Q: What does HSE06 give for cobalt on the copper site in Cu3NbS3Se in R3m, no. 160 (1 in every 12 substituted) (remark: doubtful: it includes the strain energy of another functional's geometry)?
A: The substitutional energy is -0.30 eV.

Task: estimate the r²SCAN result for copper on the ruthenium site in Ru2NiB2 in P4/mbm, no. 127 (1 in every 16 substituted).
Answer: cell parameter a 5.367 Å, c-axis length 3.334 Å, avg. dopant–NN distance (15 neighbors) 2.535 Å and ΔV/V (per-atom volumes) -0.299 %

Task: estimate the SevenNet-l3i5 (machine-learned potential) result for Zr4Co3RuSi4 in P-1, no. 2.
Answer: bulk modulus K 182 GPa

Task: estimate the r²SCAN result for magnesium on the copper site (next to 4 Al and 4 Cu) in β1-Cu3Al in Fm-3m, no. 225 (1 in every 24 substituted).
Answer: average DOS within approximately ±0.4 eV of the Fermi level 0.266 states/eV per atom

Task: estimate the PBEsol result for La3Al4Ge2 in C2/m, no. 12.
Answer: shortest interatomic distance 2.495 Å

Q: What does GAM give for the (11-20) surface of YPt2Al in P63/mmc (10.8 Å film)?
A: The average DOS within approximately ±0.2 eV of the Fermi level is 0.510 states/eV per atom.

Task: estimate the r²SCAN result for Ir substituting for W in triclinic CuWO4 in P-1 (1 in 4) (remark: not the ground state; doubtful: the moment doesn't fit the electron count, so bands are partly filled on this k-mesh).
Answer: calculated largest eigenvalue gap in the neighborhood of the Fermi level 0.806 eV and calculated ε(lowest unoccupied) − ε(highest occupied) 0.000 eV
In experiments on undoped CuWO4 (triclinic, wolframite-related, P-1), the band gap is 2.3 eV (300 K, optical absorption).

Q: What does HSE06 give for the neutral indium vacancy in Ti6PdIn in Pm-3, no. 200 (supercell of 32 atoms)?
A: The average DOS within approximately ±0.4 eV of the Fermi level is 0.710 states/eV per atom.

Q: What does r²SCAN give for the (10-10) wurtzite BP surface (11.0 Å thick layer)?
A: The electron affinity χ is 4.42 eV.

Q: What does HSE06 give for the (010) surface of CdZn2S3 in Cc (5.9 Å film)?
A: The electron affinity χ is 3.29 eV.

Task: estimate the HSE06 result for the neutral rhodium vacancy in LaRh2B2N in I4/mmm, no. 139 (30-atom supercell, elemental reference states) (remark: doubtful: it includes the strain energy of another functional's geometry).
Answer: ΔE_f 3.56 eV

Task: estimate the HSE06 result for aluminum on the iron site in BaLa2FeS5 in I4/mcm, no. 140 (1 in every 4 substituted).
Answer: substitutional energy -0.51 eV

Q: What does MACE-MPA-0 (machine-learned potential) give for the (100) Sc5SiS5 surface in C2/m, no. 12 (16.5 Å thick layer)?
A: The E_surf is 1.32 J/m2.

Task: estimate the r²SCAN result for the (100) NbRu5 surface in Cmmm, no. 65 (3.8 Å thick layer).
Answer: average DOS within approximately ±0.2 eV of the Fermi level 1.503 states/eV per atom

Task: estimate the PBEsol result for NbRhNi2 in Pmmn, no. 59.
Answer: heat of formation -0.40 eV per atom

Task: estimate the PBEsol+SOC result for the (110) surface of ZrAu2Ga in Fm-3m (9.3 Å film).
Answer: calculated band gap 0.00 eV

Q: What does HSE06 give for KFeFCl2 in P4/mmm (remark: doubtful)?
A: The calculated largest eigenvalue gap in the neighborhood of the Fermi level is 4.125 eV.

Task: estimate the WC result for the (10-10) YNiIn surface in P-62m, no. 189 (12.7 Å thick layer).
Answer: average DOS within approximately ±0.2 eV of the Fermi level 0.868 states/eV per atom

Task: estimate the PBEsol result for a neutral antimony-on-indium antisite in InAl3P2Sb2 in P3m1, no. 156 (supercell of 32 atoms).
Answer: calculated ε(lowest unoccupied) − ε(highest occupied) 0.000 eV

Q: What does r²SCAN give for vanadium on the titanium site in TiNb2Mo5 in I4/mmm, no. 139 (1 in every 4 substituted)?
A: The cell parameter a is 6.359 Å, the c-axis length is 6.356 Å, the avg. dopant–NN distance (8 neighbors) is 2.722 Å and the ΔV/V (per-atom volumes) is -0.427 %.

Q: What does HSE06 give for SrCaAg in C2/m, no. 12 (remark: doubtful: it includes the strain energy of another functional's geometry)?
A: The heat of formation is -0.19 eV per atom.

Q: What does r2SCAN+rVV10 give for the (100) Pb2CdS3 surface in Imm2, no. 44 (4.2 Å thick layer) (remark: doubtful: it includes the strain energy of another functional's geometry)?
A: The E_surf is 0.37 J/m2.

Q: What does HSE06 give for the (001) surface of Ta6WMo5 in Immm (13.5 Å film)?
A: The calculated band gap is 0.00 eV.

Q: What does MACE-MPA-0 (machine-learned potential) give for Nb3W2 in C2/m, no. 12?
A: The heat of formation is -0.05 eV per atom.

Task: estimate the r²SCAN result for cadmium on the zinc site in Mn3ZnC in Pm-3m, no. 221 (1 in every 7 substituted).
Answer: average DOS within approximately ±0.4 eV of the Fermi level 0.395 states/eV per atom, spin polarisation in the vicinity of the Fermi level -11.25 %, total spin magnetic moment of the cell 69.58 μ_B and highest spin magnetic moment among all atomic sites 3.245 μ_B

Q: What does LDA give for the (010) surface of Mn2TiS4 in Cm (6.4 Å film)?
A: The magnetization M is 0.77 μ_B/atom.

Task: estimate the r²SCAN result for a two-dimensional (2D) nanosheet of CoSbS3 in C2/m, no. 12 (thickness of 2 layers).
Answer: ionization potential 5.18 eV

Task: estimate the PBEsol result for the (110) Ge5Te6 surface in C2/m, no. 12 (17.5 Å thick layer) (remark: doubtful: the cells may differ in a second way, such as a distortion that only some of them made, so their differences needn't come from the stated change).
Answer: average DOS within approximately ±0.2 eV of the Fermi level 0.384 states/eV per atom

Task: estimate the HSEsol result for silicon on the iridium site in Cu3Au-type NbIr3 (1 in every 24 substituted).
Answer: average DOS within approximately ±0.4 eV of the Fermi level 0.254 states/eV per atom

Task: estimate the HSE06 result for the (010) surface of Ba3CuIn in C2/m (8.6 Å film).
Answer: average DOS within approximately ±0.2 eV of the Fermi level 0.851 states/eV per atom

Task: estimate the rev-vdW-DF2 result for Pd2Te2SeS in P3m1, no. 156.
Answer: average DOS within approximately ±0.2 eV of the Fermi level 0.418 states/eV per atom

Task: estimate the evGW0@r2SCAN result for Mg2AgGaS4 in Fmm2, no. 42.
Answer: calculated band gap 3.69 eV